{"compound": "AgCuAsO4", "space_group": "I-4", "method": "LDA+U", "V/N [Å³ per atom]": 12.8}
{"compound": "GeS4Se4Si3", "space_group": "P1, triclinic", "method": "LDA", "V/N [Å³ per atom]": 23.9}
{"compound": "RhAsS", "space_group": "P213", "method": "PET-OMAD-S+D3(BJ) (machine-learned potential)", "V/N [Å³ per atom]": 15.5}
{"compound": "Sb3SeTe2Y6", "space_group": "C2/m, monoclinic", "method": "r2SCAN", "V/N [Å³ per atom]": 28.7}
{"compound": "1T-hafnium disulfide", "space_group": "P-3m1, trigonal", "method": "r2SCAN+rVV10", "V/N [Å³ per atom]": 22.3}
{"compound": "B2BaIr3", "space_group": "P6/mmm, hexagonal", "method": "PET-OMat-S (machine-learned potential)", "V/N [Å³ per atom]": 14.6}
{"compound": "AlAuCdS3", "space_group": "Cm, monoclinic", "method": "r2SCAN+SOC", "V/N [Å³ per atom]": 22.4}
{"compound": "Sc3Hf2AlRh6", "space_group": "Immm", "method": "SevenNet-l3i5 (machine-learned potential)", "remark": "doubtful: it relaxed to a cell whose proportions differ from the given one's by over 8%", "V/N [Å³ per atom]": 16.6}
{"compound": "fergusonite lanthanum niobate", "system": "+1.6% uniaxial strain along [001]", "method": "PBEsol", "V/N [Å³ per atom]": 13.7, "experiment": "unstrained LaNbO4 (C2/c): volume = 13.95 Å³/atom (diffraction)"}
{"compound": "Br2ClK3", "space_group": "P-3m1, trigonal", "system": "at 1.5 GPa", "method": "optB88-vdW", "V/N [Å³ per atom]": 31.7}
{"compound": "GaHg2Y3", "space_group": "P4/mmm, tetragonal", "method": "PET-OMat-S (machine-learned potential)", "V/N [Å³ per atom]": 24.9}
{"compound": "SSeZn2", "space_group": "I41/amd, tetragonal", "system": "at 2 GPa", "method": "HSE06", "V/N [Å³ per atom]": 17.3}
{"compound": "HfPtS4", "space_group": "P-3m1, trigonal", "system": "+1% biaxial strain in the (0001) plane", "method": "LDA", "V/N [Å³ per atom]": 19.4}
{"compound": "Hf2ZrSe4Te2", "space_group": "P3m1", "system": "at 1 GPa", "method": "rVV10", "V/N [Å³ per atom]": 26.9}
{"compound": "Ta3V2", "space_group": "I4/mmm, tetragonal", "method": "HSEsol", "V/N [Å³ per atom]": 15.8}
{"compound": "Br3PSr3", "space_group": "Pm-3m, cubic", "method": "SG4", "V/N [Å³ per atom]": 33.0}